GGA-PBEsol run on RbLiSe (P4/nmm, No. 129), -2.4% strain applied along the [100] axis finished: theoretical VBM–CBM gap = 2.3 eV
WC run on SnZrO3 (P4mm, No. 99) finished: electron effective mass m* = 0.35 mₑ
PBEsol+U run on TiVF6 (I4/mmm, No. 139) finished: maximum atom-resolved spin moment = 2.075 μ_B
GGA-PBEsol run on BaYTi2O6 (P4/mmm, No. 123) finished: heat of formation = -3.3 eV atom⁻¹
r²SCAN run on RuPd2NiSi4 (Pm), -1% uniaxial strain along [010] finished: volume = 14 Å³ per atom
HSE run on PbCu3Te2Se2 (Fmm2, No. 42) finished: theoretical VBM–CBM gap = 0.0 eV
PET-MAD-S 1.6 (machine-learned potential) run on ZrMoSi2C4 (P3m1), P3m1 order with 40% unlike pairs finished: volume = 12 Å³ per atom
MS-B86bl run on Fe4PdAl2 (R-3m, No. 166), under 2 GPa finished: magnetic moment = 1.2 μB/atom
GGA-PBEsol run on AgPS3 (Immm, No. 71) (remark: doubtful: it relaxed to a cell whose proportions differ from the given one's by over 8%) finished: m_h* (harmonic average over directions) = 1.059 mₑ, median energy of optical transitions = 5.433 eV
B3PW91 run on Ag2HgSnS2Se2 (Fmm2, No. 42) finished: theoretical VBM–CBM gap = 0.9 eV
HSE run on ordered Cs0.5Na2.5As (Immm, No. 71) finished: theoretical VBM–CBM gap = 0.5 eV
HSE run on Ba2InTe4 (P21/m) (remark: doubtful: it includes the strain energy of another functional's geometry) finished: heat of formation = -1.3 eV atom⁻¹
r²SCAN run on ScGe3O6H3 (R3m, No. 160) finished: volume = 14 Å³ per atom
PET-MAD-S 1.6 (machine-learned potential) run on Rb2LiNF6 (Fm-3m, No. 225) finished: modulus of rigidity (Hill average) = 21.28 GPa, Young's modulus (Voigt–Reuss–Hill average) = 56.12 GPa, elastic stiffness constant C11 = 61.90 GPa, elastic stiffness constant C12 = 46.51 GPa, elastic stiffness constant C44 = 40.81 GPa, ν_H = 0.319
HSE06@PBE run on BAlN2 (Pca21, No. 29), -3% isotropic strain within the (001) plane finished: theoretical VBM–CBM gap = 6.0 eV
HSE run on Sr3HfZrO7 (I4mm, No. 107) finished: theoretical E_g^dir = 5.098 eV
SCAN run on K4MgAsP (R3m) finished: m_h* (harmonic average over directions) = 2.219 mₑ
SCAN+rVV10 run on CuZn (Pmmn, No. 59) finished: density of states within about 0.2 eV of the Fermi energy = 0.257 states/eV per atom
r²SCAN run on Rb2MgCdF6 (Fm-3m), +2% biaxial strain in the (001) plane, other dimensions held finished: E(ε) − E(0) = 5.146 meV/atom, average of the two in-plane principal stresses (tension taken as positive) = 3.115 GPa
vdW-DF-C09 run on C4H12CuN2O6 (C2/c, No. 15) finished: heat of formation = -0.7 eV atom⁻¹
TPSS run on Hf4SnC3 (P63/mmc, No. 194) finished: density of states within about 0.4 eV of the Fermi energy = 0.240 states/eV per atom
SCAN+rVV10 run on PdSnSe4 (P21/c, No. 14) finished: density of states within about 0.4 eV of the Fermi energy = 0.318 states/eV per atom, ΔE (vs. C2/m phase) = 144.0 meV/atom
Stillinger-Weber (force field) run on ordered Cd0.2Hg0.8Se0.6Te0.4 (Cm, No. 8) finished: volume = 30 Å³ per atom
HSE run on TiRh7 (Fm-3m, No. 225), +1% isotropic strain within the (110) plane finished: volume = 14 Å³ per atom
r²SCAN run on V4HfSiN2 (P-6m2, No. 187) finished: volume = 12 Å³ per atom
r²SCAN run on RhCoNi2Al4 (Amm2) (remark: doubtful: it includes the strain energy of another functional's geometry) finished: heat of formation = -0.8 eV atom⁻¹
HSE06@PBE run on NaCl finished: theoretical VBM–CBM gap = 6.5 eV [experiment: band gap 8.5 eV]
GGA-PBEsol run on Fe6Mn5Ni (Immm, No. 71) (remark: doubtful) finished: magnetic moment = 0.1 μB/atom
SevenNet-0+D3(BJ) (machine-learned potential) run on AsOF (P21), started as P21 finished: heat of formation = -1.6 eV atom⁻¹
PET-OMAD-S (machine-learned potential) run on Ag7Mg (Fmmm, No. 69) finished: modulus of rigidity (Hill average) = 38.84 GPa, Young's modulus (Voigt–Reuss–Hill average) = 103.2 GPa, ν_H = 0.329, polycrystalline longitudinal sound velocity = 3.972 km s⁻¹, transverse sound velocity v_t of the polycrystalline aggregate = 2.006 km s⁻¹, Θ_D (elastic) = 261.7 K
SevenNet-l3i5 (machine-learned potential) run on RbClF (I4/mmm) finished: heat of formation = -1.8 eV atom⁻¹
GGA-PBEsol run on Y2Bi4O9 (C2/m) finished: volume = 15 Å³ per atom